Calculated properties

formula; symmetry; case; method; remark; result; experiment
rhombohedral F1 P1 Sb1 Tl1; R3m, #160; -; HSE06@PBE; -; "calculated widest gap near the Fermi level 0.942 eV; calculated gap between filled and empty levels 0.942 eV"; -
NaScO2; I41/amd; Lu substituting for Sc, 1 in 8; B3LYP; -; "calculated widest gap near the Fermi level 5.554 eV; calculated gap between filled and empty levels 5.554 eV"; -
zinc-blende SiGe; F-43m; -; DFT (PBEsol); doubtful: the k-points may have missed a band edge, or a crossing of bands; "calculated widest gap near the Fermi level 0.654 eV; calculated gap between filled and empty levels 0.654 eV"; Si0.5Ge0.5 (alloy, amorphous): optical gap = 1.43 eV (film, hydrogenated a-Si,Ge:H, about 50 at.% Ge, magnetron sputtered, Tauc plot)
tetragonal Br4 K2 Pd1; P4/mmm, #123; -; PBE0@PBE; doubtful; calculated widest gap near the Fermi level 3.317 eV; optical gap = 1.82 eV (single crystal, 8 K, optical absorption)
monoclinic Cd1 S3 Se1 Zn3; Cm, #8; neutral S self-interstitial, 32-atom cell; vdW-DF2; -; "calculated widest gap near the Fermi level 1.317 eV; calculated gap between filled and empty levels 1.317 eV"; -
monoclinic Al2 Ga1 In2 P5; Pm, #6; -; HSE06 hybrid DFT; -; "calculated widest gap near the Fermi level 2.048 eV; calculated gap between filled and empty levels 2.048 eV"; -
rutile-type MgF₂; -; S dopant on a F site, under +1.5% of biaxial strain in the (001) plane, 1 in 16; PBE0@PBE; doubtful; calculated widest gap near the Fermi level 3.409 eV; undoped MgF2 (P42/mnm): optical gap = 11.8 eV (single crystal, approximate one-photon absorption edge)
InAlSb2; P-4m2; neutral In-on-Al antisite, 32-atom cell; PBE0; -; "calculated widest gap near the Fermi level 2.132 eV; calculated gap between filled and empty levels 2.132 eV"; -
trigonal C2 Pb1 Si1; P3m1, #156; N dopant on a C site (next to 1 Si), 25% N; TASK; -; "calculated widest gap near the Fermi level 0.296 eV; calculated gap between filled and empty levels 0.000 eV"; -
sulvanite-type Cu₃TaS₄; -; Sb dopant on a S site, 1 in 16; DFT (PBE); -; "calculated widest gap near the Fermi level 1.498 eV; calculated gap between filled and empty levels 0.000 eV"; undoped Cu3TaS4 (sulvanite, P-43m): band gap = 2.75 eV
1T-TiS2; P-3m1; under +1% of biaxial strain in the (0001) plane; PBE0; -; "calculated widest gap near the Fermi level 1.227 eV; calculated gap between filled and empty levels 1.227 eV"; unstrained TiS2 (C6 (CdI2 type), P-3m1): optical gap = 0.7 eV (298 K, near-stoichiometric, slightly Ti-rich)
trigonal Cd1 Hg1 S3 Zn1; P3m1, #156; neutral Zn vacancy, 24-atom cell; DFT (PBEsol); doubtful: the moment doesn't fit the electron count, so bands are partly filled on this k-mesh; "calculated widest gap near the Fermi level 0.587 eV; calculated gap between filled and empty levels 0.000 eV"; -
trigonal Mg1 O3 Zn2; P3m1, #156; H dopant on an O site (next to 3 Mg and 1 Zn), 1 in 12; mBJ; -; "calculated widest gap near the Fermi level 2.875 eV; calculated gap between filled and empty levels 0.000 eV"; Mg1 O3 Zn2 (alloy, P63mc): band gap = 3.99 eV (film, optical transmission)
monoclinic C3 Ge1 O8; C2, #5; Al dopant on a C site (site 2 of 2), 1 in 6; r2SCANh; -; "calculated widest gap near the Fermi level 5.030 eV; calculated gap between filled and empty levels 0.921 eV; net spin moment of the cell 1 μB; largest spin moment on one atom 0.350 μB"; -
hexagonal Ag2 Ga1 In1 O4; P6̄m2, #187; -; B3LYP+D4; -; "calculated widest gap near the Fermi level 1.992 eV; calculated gap between filled and empty levels 1.992 eV"; -
Hg2ZnTe3; C2; neutral Hg-on-Zn antisite, under -2% of biaxial strain in the (100) plane (on the ordered crystal's own axes), 24-atom cell; HSE06 hybrid DFT; -; "calculated widest gap near the Fermi level 0.843 eV; calculated gap between filled and empty levels 0.843 eV"; -
rhombohedral In1 Te1; R3m, #160; neutral Te vacancy (site 2 of 2), under +1.2% of biaxial strain in the (0001) plane, 28-atom cell; HSEsol; -; "calculated widest gap near the Fermi level 0.303 eV; calculated gap between filled and empty levels 0.303 eV"; undoped In1 Te1 (I4/mcm): band gap = 0.22 eV (polycrystal, optical absorption)
tetragonal Al1 Ga1 Sb2; P4̄m2, #115; In dopant on a Ga site, 1 in 8; HSE06@PBE; -; "calculated widest gap near the Fermi level 1.021 eV; calculated gap between filled and empty levels 1.021 eV"; -
rhombohedral Cd1 Te2 Zn1; R3m, #160; -; DFT (PBE); -; "calculated widest gap near the Fermi level 0.617 eV; calculated gap between filled and empty levels 0.617 eV"; -
orthorhombic La2 O7 Ti2; Cmc2₁, #36; neutral O vacancy (site 1 of 7), 44-atom cell; DFT (PBEsol); -; "calculated widest gap near the Fermi level 2.764 eV; calculated gap between filled and empty levels 0.000 eV"; undoped La2 O7 Ti2 (monoclinic perovskite, P21): band gap = 3.8 eV
cubic Si; I4̄3m, #217; -; PBE0; -; "calculated widest gap near the Fermi level 2.767 eV; calculated gap between filled and empty levels 2.767 eV"; Si (phase not stated): band gap = 1.1 eV (indirect, bulk)
orthorhombic C1 Si1; Imm2, #44; neutral C on the Si site, under +2.25% of biaxial strain in the (110) plane, 32-atom cell; PBE0; -; "calculated widest gap near the Fermi level 2.852 eV; calculated gap between filled and empty levels 2.852 eV"; undoped C1 Si1 (4H, P63mc): band gap = 3.2 eV (300 K)
monoclinic Ge3 O8 Si1; C2/m, #12; neutral O vacancy (site 3 of 3), 36-atom cell; DFT (PBE); -; "calculated widest gap near the Fermi level 2.341 eV; calculated gap between filled and empty levels 2.341 eV"; -
Na3ScCl6; P21/c; Ti substituting for Sc, 1 in 4; r2SCANh; -; "calculated widest gap near the Fermi level 2.175 eV; calculated gap between filled and empty levels 2.168 eV; net spin moment of the cell 1 μB; largest spin moment on one atom 0.902 μB"; -
orthorhombic Ge1 O4 Sn1; Cmmm, #65; neutral Ge on the Sn site, 24-atom cell; AM05; -; "calculated widest gap near the Fermi level 0.797 eV; calculated gap between filled and empty levels 0.797 eV"; -
trigonal Mg2 O3 Zn1; P3̄m1, #164; -; r2SCAN0; -; "calculated widest gap near the Fermi level 6.114 eV; calculated gap between filled and empty levels 6.114 eV"; -
CaF2; Fm-3m; -; DFT (PBE); -; "calculated widest gap near the Fermi level 7.105 eV; calculated gap between filled and empty levels 7.105 eV"; band gap = 12.2 eV
rhombohedral In1 N4 Y3; R3̄m, #166; under +1.2% of biaxial strain in the (0001) plane ({111} on the underlying cubic axes); HSE06 hybrid DFT; -; "calculated widest gap near the Fermi level 1.933 eV; calculated gap between filled and empty levels 1.933 eV"; -
monoclinic Al1 B5 N6; Cm, #8; P dopant on a N site (site 3 of 6), 1 in 24; PBE+D3(BJ); -; "calculated widest gap near the Fermi level 4.107 eV; calculated gap between filled and empty levels 4.107 eV"; -
Mg3H2Cl4; I4/mmm; -; DFT (PBEsol); -; "calculated widest gap near the Fermi level 3.705 eV; calculated gap between filled and empty levels 3.705 eV"; -
trigonal Ga3 In1 S4; P3m1, #156; Al dopant on a Ga site (site 2 of 3), 1 in 12; HSE06@PBE; -; "calculated widest gap near the Fermi level 2.125 eV; calculated gap between filled and empty levels 2.125 eV"; -
SnSi3C4; R3m; In substituting for Sn, 1 in 4; DFT (PBE); -; "calculated widest gap near the Fermi level 0.435 eV; calculated gap between filled and empty levels 0.000 eV"; -